* C₃Si₂Ti (space group I4̄m2), under biaxial strain of -1% in the (001) plane: PET-OMAD-S (machine-learned potential) E_strain 2.325 meV per atom, ⟨σ∥⟩ (tension positive) -3.364 GPa
* silver aluminium sulfide (space group P3m1), -0.75% axial strain in the [0001] direction: GGA-PBEsol mean ε_trans 0.241 %
* BGaP₂ (space group P3m1), +3.6% biaxial (0001) strain at constant perpendicular cell length: HSE06@PBE computed bandgap energy 1.32 eV
* Zr₂Ga intermetallic (space group I4/mcm), using the Zr₂Ni cell parameters: GGA-PBEsol average DOS within approximately ±0.2 eV of the Fermi level 0.807 states/eV per atom, Drude ħω_p (rms average over x, y and z) 4.220 eV, intraband plasma energy for polarisation parallel to the basal plane 3.767 eV, c-axis Drude plasma frequency 5.003 eV, direction-averaged resistivity scaling figure of merit (ρ0λ) 11.70 10⁻¹⁶ Ω m², ρλ figure of merit for basal-plane transport 14.29 10⁻¹⁶ Ω m²
* AgAl intermetallic (space group P3m1): GGA-PBEsol ρλ figure of merit for basal-plane transport 11.03 10⁻¹⁶ Ω m², bulk resistivity × MFP, c direction 12.45 10⁻¹⁶ Ω m²
* rock-salt AgCl (space group Fm-3m): GGA-PBE formation energy -0.45 eV per atom; vs lab value: formation enthalpy = -127 kJ/mol (298 K)
* CsCl-type CdSc: r²SCAN ρ(300 K) 18.4 micro-ohm cm
* B2 nickel monoaluminide (space group Pm3̄m): SCAN average DOS within approximately ±0.4 eV of the Fermi level 0.423 states/eV per atom
* FeSi-type RuSi (space group P213): GGA-PBEsol polycrystalline shear modulus in the Voigt-Reuss-Hill approximation 110.8 GPa, Hill-averaged Young's modulus 286.5 GPa, energy relative to the CsCl-type phase 11.36 meV per atom, Poisson's ratio (Voigt–Reuss–Hill average) 0.293, longitudinal wave velocity of the polycrystalline aggregate 6.739 km/s
* fcc calcium (space group Fm3̄m), under biaxial strain of +2% in the (111) plane: PET-OMat-S (machine-learned potential) E_strain 4.011 meV per atom, ⟨σ∥⟩ (tension positive) 0.732 GPa
* CsCl-type LaMg: r²SCAN EPC constant λ 0.629, electronic MFP λe (T = 300 K) 2.924 nm
* zinc-blende AlP (space group F-43m), at 4 GPa: rSCAN electron band mass 0.31 m₀
* hcp Re (space group P63/mmc), at 2 GPa: LAK volume per atom 14.9 A^3/atom; vs lab value: Re (P63/mmc) at ambient pressure: volume = 14.71 Å³/atom (diffraction)
* rock-salt potassium fluoride: PBE0@PBE computed direct gap Eg,dir 9.202 eV; vs lab value: band gap = 10.9 eV (rocksalt, 80 K, direct, Γ15(3/2)-Γ1 interband threshold, optical absorption)
* RuW₂MoC₄ (ruthenium tungsten molybdenum carbide) (space group Pmm2): GGA-PBEsol formation energy -0.05 eV per atom
* AuCu3-type In₃Y (space group Pm3̄m): GGA-PBEsol density ρ 7.554 g cm⁻³, nearest-neighbor distance averaged over all atoms 3.229 Å, cell length a 4.567 Å, ⟨d⟩ from the In site to its 12 NNs 3.229 Å; vs lab value: a = 4.594 Å (300 K, X-ray diffraction)